compound & space group & case & measured & method & remark & result \\
\hline
In3GaSeS3 & Pm & -3% (001) biaxial strain, out-of-plane dimension fixed & - & HISS+SOC & - & calculated lowest direct band-gap energy E_dir 3.041 eV \\
Mg2HfGeSe6 & R3 & - & - & rMS-RPBEl & - & calculated lowest direct band-gap energy E_dir 0.312 eV \\
Mg2Si & Fm-3m & - & smallest direct gap 2.27 eV (antifluorite, E0 transition at k = 0, tentative assignment, electroreflectance) & mBEEF & - & calculated lowest direct band-gap energy E_dir 2.735 eV \\
Al5AsSb4 & R3m & +3% uniaxial strain along [1-100] & - & mBJ & - & calculated lowest direct band-gap energy E_dir 0.865 eV \\
MgZnO2 & P-3m1 & -0.5% uniaxial deformation along [0001] & MgZnO2 (alloy, P63mc): band gap 4.5 eV (film) & r2SCAN & - & calculated lowest direct band-gap energy E_dir 2.617 eV \\
rhombohedral BaBiO3 & - & -0.8% uniaxial deformation along [0001] & - & HSE06 & - & calculated lowest direct band-gap energy E_dir 2.098 eV; energy difference ΔE with respect to the unstrained lattice 0.436 meV/atom; σ (uniaxial, tension positive) -1.071 GPa \\
Sc2Te2Se & Cc & +4.5% shear strain between [010] and [001] & - & DSH & - & calculated lowest direct band-gap energy E_dir 1.532 eV \\
Li6TeO6 & R-3 & - & - & PBEsol & - & calculated lowest direct band-gap energy E_dir 3.546 eV \\
CsRbGe2F6 & Pm & - & - & DD-r2SCANH & - & calculated lowest direct band-gap energy E_dir 6.857 eV \\
NiO2F2 & P-1 & -2.4% uniaxial deformation along [010] & - & vdW-DF & - & calculated lowest direct band-gap energy E_dir 0.755 eV \\
FrNiH & Cmcm & - & - & HSE06 & doubtful & calculated lowest direct band-gap energy E_dir 0.442 eV \\
layered LiNbO2 & - & +3% uniaxial deformation along [11-20] & - & HSE06 & - & calculated lowest direct band-gap energy E_dir 2.064 eV \\
Ba2Ag5LaSe5S & Cm & - & - & HSE06 & - & calculated lowest direct band-gap energy E_dir 2.118 eV; harmonic mean of the directional hole effective masses 0.592 m0 \\
As4S5 & P21/m & - & - & LDA & - & calculated lowest direct band-gap energy E_dir 1.601 eV \\
Pb2In2O5 & P4/mmm & keeping the Ba2In2O5 lattice & - & SCAN+rVV10 & - & calculated lowest direct band-gap energy E_dir 1.267 eV \\
BaZnO2 & R-3m & - & - & PBEsol & - & calculated lowest direct band-gap energy E_dir 3.127 eV \\
ZnCd2C3N6 & C2/m & - & - & optPBE-vdW & - & calculated lowest direct band-gap energy E_dir 2.368 eV \\
TiPtS3Se & P3m1 & - & - & HSE06+D3(BJ) & - & calculated lowest direct band-gap energy E_dir 0.762 eV \\
Ge4RuP4 & P1 & +3% (001) biaxial strain, out-of-plane dimension fixed & - & r2SCAN & - & calculated lowest direct band-gap energy E_dir 1.177 eV \\
LiH2PO3S & Cm & - & - & r2SCAN50 & - & calculated lowest direct band-gap energy E_dir 8.676 eV \\
Sr2NH & R3m & - & - & DD-RSH-CAM & - & calculated lowest direct band-gap energy E_dir 3.309 eV \\
AgBiSTe & R3m & - & - & DD-RSH-CAM & - & calculated lowest direct band-gap energy E_dir 1.598 eV \\
CuHgGaTe3 & Cm & - & - & B3PW91 & - & calculated lowest direct band-gap energy E_dir 0.751 eV \\
CdHg3ZnS5 & R3m & under an applied pressure of 2 GPa & - & evGW@r2SCAN & - & calculated lowest direct band-gap energy E_dir 0.895 eV \\